First-principles data

Compound & Space group & System & Theory & Remark & Result & expt. \\
\hline
CdHgZnS$_{3}$ (cadmium mercury zinc sulfide) & P3m1, No. 156 & - & PET-MAD-S 1.6 (machine-learned potential) & without LO-TO splitting & highest phonon wavenumber at q = 0 (without LO–TO splitting) 323 cm⁻¹ & - \\
NbTaNaKO$_{6}$ & Pmmm, No. 47 & - & PBEsol & - & average electronic part of the relative permittivity 5.846; static refractive index n(0) averaged over directions 2.418 & - \\
Ru$_{2}$B$_{3}$ (ruthenium boride) & P6$_{3}$/mmc, No. 194 & - & PBE & - & length of lattice vector a 2.918 Å; unit-cell parameter c 12.82 Å & a = 2.905, c = 12.812 Å (hexagonal) \\
AlIn$_{4}$P$_{3}$As$_{2}$ & Cm, No. 8 & (010) facet, 8.3 Å thick film & LDA & - & valence band maximum below the vacuum level 5.40 eV & - \\
Ga$_{4}$PAs$_{3}$ & Amm2, No. 38 & P$_{\mathrm{i}}^{×}$ defect, 32-atom cell, chemical potentials of the pure elements & PBEsol & - & formation energy 2.97 eV & - \\
AgP$_{2}$VSe$_{6}$ & C2, No. 5 & - & HSE03 & - & maximum spin magnetic moment on a single atom 1.953 μB & - \\
intermetallic RhCo & - & thin (001)-oriented layer, approximately 8 Å in thickness, {10-11}-oriented in the parent hexagonal frame, nickel in place of the outermost cobalt & PBEsol & - & work function φ 4.96 eV & - \\
intermetallic Co$_{3}$Ag & I4/mmm, No. 139 & (100) facet, 5.5 Å thick film & PBE & - & total magnetic moment per atom 1.35 μB/atom & - \\
VSeTe & P-3m1, No. 164 & nanosheet, 3 monolayers & PBE+D2 & doubtful: it includes the strain energy of another functional's geometry & cleavage energy 0.43 J/m^2 & - \\
Ga2TeSe & P-6m2 & neutral Se-on-Te antisite, 32-atom cell & PBE0@PBE & - & computed largest eigenvalue gap in the neighborhood of the Fermi level 1.438 eV; computed energy separation between the highest filled and lowest empty states 1.438 eV & GaTe0.5Se0.5 (alloy, monoclinic, C2/m): band gap 1.8 eV (nanostructure, photoluminescence) \\
Al$_{3}$As$_{2}$Sb & P3m1, No. 156 & (11-20) facet, 4.1 Å thick film & PBE & doubtful: it includes the strain energy of another functional's geometry & surface energy γ 0.48 J/m^2 & - \\
TiVO$_{3}$ (titanium vanadium oxide) & R-3, No. 148 & Hf$_{\mathrm{V}}$ defect, substitution level 1/8 & PBE & - & length of lattice vector a 5.078 Å; unit-cell parameter c 14.19 Å; ⟨d⟩ from the doped site to its 6 NNs 2.096 Å; change in average atomic volume 1.673 % & - \\
rock-salt zinc monoxide & - & (001) facet, 10.8 Å thick film & PBEsol+D3 & - & computed energy gap 1.08 eV & bulk ZnO (P63mc): band gap 3.2 eV (300 K) \\
Sn$_{2}$CGe & R3m, No. 160 & - & LDA & - & formation enthalpy 0.69 eV atom⁻¹ & - \\
intermetallic PtCu$_{2}$ & Immm, No. 71 & (010) facet, 9.2 Å thick film & PBE & - & surface energy γ 1.60 J/m^2 & - \\
AlBN$_{2}$ & - & thin (11-20)-oriented layer, ≈7 Å thick, N → P substitution at the outermost N sites & PBE & - & computed energy gap 1.69 eV & - \\